Calculated properties

At the r²SCAN level, AcRu2Si2 (I4/mmm) shows a V/N of 19 Å³ per atom.
At the r²SCAN+rVV10 level, C12H8N4Nd2O14 (C2/c, No. 15) shows a V/N of 11 Å³ per atom. Experiment gives it a volume of 11.82 Å³/atom (173 K, diffraction).
According to r²SCAN, Ag3F7Po (Cm, No. 8) has a V/N of 15 Å³ per atom.
According to r²SCAN, CsFeH6K2 (I4/mmm, No. 139) has a V/N of 15 Å³ per atom.
According to r²SCAN, CrIrNi (P2_1/m, No. 11) has a V/N of 12 Å³ per atom.
At the r²SCAN level, BiMg23Y6 (Fm-3m, No. 225) shows a V/N of 25 Å³ per atom.
According to r²SCAN, AgAsO6Pd (P-31c, No. 163) has a V/N of 11 Å³ per atom.
At the r²SCAN level, CrRu4Ti5 (P4/mmm, No. 123) shows a V/N of 14 Å³ per atom.
At the r²SCAN level, BiPd5 (Cmme, No. 67) shows a V/N of 16 Å³ per atom.
At the r²SCAN level, Ca4LaAg2 (P21/m) shows a V/N of 33 Å³ per atom.
At the r²SCAN+U level, BiLi3MnO6 (C2, No. 5) shows a V/N of 11 Å³ per atom.
At the r²SCAN level, HfZr6Rh2 (C2/m) shows a V/N of 20 Å³ per atom.
At the r²SCAN level, NiRh2W (Pmmn, No. 59) shows a V/N of 13 Å³ per atom.
According to r²SCAN+rVV10, C24H46Cl2P2Pd (P-1, No. 2) has a V/N of 8 Å³ per atom.
At the r²SCAN level, Ge3La2MgZn4 (P-4m2, No. 115) shows a V/N of 20 Å³ per atom.
At the r²SCAN+rVV10 level, Na2Sm2PaS6 (C2/m) shows a V/N of 25 Å³ per atom.
At the r²SCAN level, Cu4Ga4Zr3 (Immm, No. 71) shows a V/N of 16 Å³ per atom.
According to r²SCAN+rVV10, Li2RbSe4V (I-42m, No. 121) has a V/N of 26 Å³ per atom.
At the r²SCAN level, La6RhPd5 (Immm) shows a V/N of 24 Å³ per atom.
At the r²SCAN+U+rVV10 level, Rb2Cu2Cl5 (Ima2) shows a V/N of 26 Å³ per atom.
According to r²SCAN, N4SrWZn2 (I-42m, No. 121) has a V/N of 14 Å³ per atom.
According to r²SCAN+rVV10, AlSe (P-6m2) has a V/N of 25 Å³ per atom.
At the r²SCAN level, Al2MgRh4Y (P4/mmm, No. 123) shows a V/N of 15 Å³ per atom.
At the r²SCAN level, Ba2BiZnO5 (Cmc21) shows a V/N of 17 Å³ per atom.